First-principles data

With GGA-PBEsol, we obtain for face-centered cubic hafnium metal a B0 of 110 GPa. Experimentally, Hf (P63/mmc) has a bulk modulus of 109 GPa. Calculations on Cs3LiGe4 (Pnma) with PET-OMat-S+D3(BJ) (machine-learned potential) yield a B0 of 15 GPa. Calculations on NbSi2C3 (P3m1) with SevenNet-0 (machine-learned potential) yield a B0 of 195 GPa. With PET-OMat-S (machine-learned potential), we obtain for LiBaTiH6 (F-43m) a B0 of 31 GPa. With PET-OMat-S (machine-learned potential), we obtain for Fe2Co4AgSi (R-3m) a B0 of 183 GPa. Calculations on In3AlGa2As6 (P31m) with PET-OMAD-S (machine-learned potential) yield a B0 of 59 GPa. Calculations on Al4TeSe2S (P3m1) with PBE+D3(BJ) yield a B0 of 30 GPa. Calculations on Na4Co4PAs3 (Pmm2) with PET-OMat-S (machine-learned potential) yield a B0 of 41 GPa.